PET-OMAD-S (machine-learned potential) run on monoclinic ScPdAu₄ (space group C2/m, no. 12) (remark: without LO-TO splitting) finished: highest Γ-point phonon frequency = 218 cm^-1
EV93 run on ilmenite NiTiO₃, point defect F_O, on 1 of 24 sublattice sites (remark: not the ground state) finished: net μ_spin per cell = 15 Bohr magnetons, largest local magnetic moment (spin contribution) = 1.543 Bohr magnetons
HSE run on orthorhombic Ba₂HgS₃ (space group Pnma, no. 62) finished: calculated largest energy gap near the Fermi level = 2.369 eV, calculated HOMO-LUMO gap = 2.369 eV
r2SCAN+D3(BJ) run on 1T-TiS₂, point defect Y_Ti, on 1 of 9 sublattice sites finished: energy of substitution = 0.0 eV
Hartree-Fock run on cubic Li₂O (space group Fm3̄m, no. 225) finished: calculated largest energy gap near the Fermi level = 15.07 eV, calculated HOMO-LUMO gap = 15.07 eV [experiment: optical gap 6.6 eV (optical absorption)]
HSE run on wurtzite CdSe, point defect Fe_Cd, on 1 of 18 sublattice sites (remark: doubtful) finished: calculated largest energy gap near the Fermi level = 1.567 eV, calculated HOMO-LUMO gap = 1.567 eV [experiment: undoped CdSe (P63mc): band gap 1.7 eV (bulk)]
GGA-PBEsol run on orthorhombic Ga₂AlPAs₂ (space group Imm2, no. 44) finished: electron effective mass = 0.09 m_e
GGA-PBEsol run on tetragonal CaY₄Rh₅ (space group P4/mmm, no. 123), (1 1 0) surface plane, 4.8 Å thick film finished: mean density of states in a window of roughly ±0.2 eV centred on E_F = 0.608 states/eV per atom
MS-PBEl run on monoclinic Ca₂Sc₂AlZn₇ (space group Pm, no. 6), dopants far apart (remark: doubtful: the average over energy may be far from the value at the Fermi level itself, and can even change the other way) finished: mean density of states in a window of roughly ±0.4 eV centred on E_F = 0.510 states/eV per atom
r²SCAN run on rhombohedral Ta₇Cr₆ (space group R3̄m, no. 166), (101̄1) surface plane, 12.6 Å thick film finished: surface energy γ = 3.2 J m-2
HSE run on EuCrO4 (space group I41/amd), (100) surface, 3.6 Å film finished: calculated E_g = 0.3 eV
optB86b-vdW run on monoclinic ordered Mg₀.₅Hg₀.₅Se (space group P2₁/m, no. 11) finished: calculated largest energy gap near the Fermi level = 0.466 eV, calculated HOMO-LUMO gap = 0.466 eV
HSE run on orthorhombic Mg₂CdSe₂Te (space group Cmc2₁, no. 36) finished: mean atomic volume = 29 Å³/atom
DFT-LDA run on orthorhombic SnPbSi₆C₄Ge₄ (space group Amm2, no. 38) finished: mean density of states in a window of roughly ±0.4 eV centred on E_F = 0.246 states/eV per atom
v2-sregTM run on CrB-type YSi (space group Cmcm) finished: calculated E_g = 0.0 eV [experiment: band gap 0 eV (metallic, no gap)]
GGA-PBEsol run on tetragonal CrFeCo₂ (space group I4̄m2, no. 119) (remark: doubtful) finished: formation energy = 0.0 eV atom⁻¹
r²SCAN run on monoclinic HfTa₂Nb₂C₅ (space group C2/m, no. 12), point defect V_C× (next to 1 Hf, 3 Nb and 2 Ta), pure-element reservoirs, 30-atom supercell finished: formation energy = 0.7 eV
r2SCAN+SOC run on hexagonal TaAs (space group P6₃/mmc, no. 194), (101̄0) surface plane, 17.3 Å thick film (remark: doubtful: it includes the strain energy of another functional's geometry) finished: surface energy γ = 1.6 J m-2
r2SCAN+rVV10 run on U2Co2In (space group P4/mbm) finished: mean density of states in a window of roughly ±0.4 eV centred on E_F = 1.846 states/eV per atom
GGA-PBEsol run on triclinic NbSeO₅ (space group P1, no. 1), point defect Sc_Nb (6-fold site), on 1 of 4 sublattice sites finished: energy of substitution = 0.4 eV
r²SCAN run on triclinic ZrSc₁₇As₆P₉S₃ (space group P1, no. 1) finished: lattice parameter a = 8.467 Å, b = 10.01 Å, unit-cell parameter c = 10.01 Å
GGA-PBEsol run on tetragonal Ca₂GaBi₄ (space group I4/mmm, no. 139), point defect Bi_Ca×, 28-atom simulation cell finished: mean density of states in a window of roughly ±0.4 eV centred on E_F = 0.424 states/eV per atom
r²SCAN run on cubic ScTaRuIr (space group F4̄3m, no. 216), point defect V_Sc×, 32-atom simulation cell finished: mean outward displacement of first-shell atoms from the defect site = -0.031 Å, maximum host-atom displacement Δr_max = 0.085 Å
GGA-PBEsol run on triclinic Sr₃Zn₃Al (space group P1̄, no. 2) finished: mean density of states in a window of roughly ±0.4 eV centred on E_F = 0.722 states/eV per atom